First-principles data

compound & space group & system & functional & remark & result & lab value \\
\hline
ZnGaAlS4 (zinc gallium aluminum sulfide) & I-4, tetragonal & B substitutional on Zn, sublattice concentration 1/5 & MACE-MPA-0 (machine-learned potential) & - & energy of substitution 2.13 eV & - \\
Ir$_{2}$CoPtGe$_{4}$Si$_{4}$ & P2/m, #10 & - & DFT (PBEsol) & - & calculated VBM–CBM gap 0.00 eV & - \\
AlSb & F-43m & Pt substituting for Al, 1 in 27 & r²SCAN+rVV10 & doubtful & energy of substitution 1.42 eV & - \\
PbCd$_{2}$Se$_{3}$(010) slab & C2/c, #15 & 6.2-Å-thick slab & DFT (PBEsol) & - & valence band maximum below the vacuum level 4.47 eV & - \\
Hf$_{2}$Bi$_{3}$Sb$_{3}$ & Cm, #8 & - & PET-OMat-S (machine-learned potential) & - & G$_{H}$ 24.27 GPa; Hill Young's modulus E$_{H}$ 64.70 GPa; highest Gamma-point phonon wavenumber of the calculated cell 141.8 cm-1; ΔE$_{mix}$ vs. Cmcm HfBi$_{3}$ and Cmcm HfSb$_{3}$ 7.375 meV per atom; ν (Hill average) 0.333; isotropic aggregate V$_{P}$ 3.052 km/s & - \\
LuH$_{2}$Br & - & neutral V$_{H}$ (10-fold site) in a sheet, supercell size: 32 atoms & r2SCAN meta-GGA & doubtful & electron work function 3.98 eV & - \\
rock-salt americium phosphide & - & - & DFT (PBEsol) & - & volume 22.3 Å³/atom & volume = 23.29 Å³/atom (diffraction) \\
Sc$_{5}$Sb$_{4}$Te & I4/m, #87 & - & MACE-MPA-0 (machine-learned potential) & - & E$_{form}$ -1.00 eV atom⁻¹ & - \\
NbW$_{3}$S$_{6}$Se$_{2}$ & Imm2, #44 & neutral V$_{S}$ (next to 1 Nb and 2 W), supercell size: 24 atoms & r2SCAN meta-GGA & - & density of states within about 0.4 eV of the Fermi energy 0.254 states/eV per atom & - \\
Sr$_{2}$AuCu & P2$_{1}$/m, #11 & - & PET-OMat-S (machine-learned potential) & - & volume 29.3 Å³/atom & - \\
Cs$_{2}$OsO$_{2}$F$_{4}$(010) slab & C2/m, #12 & 6.3-Å-thick slab & SevenNet-0 (machine-learned potential) & - & specific surface energy 0.28 J m-2 & - \\
Hf3PdNiSi3 & Amm2 & neutral Hf vacancy (next to 6 Hf, 4 Ni and 5 Si), 48-atom cell, from the pure elements & DFT (PBEsol) & - & energy of formation 3.96 eV & - \\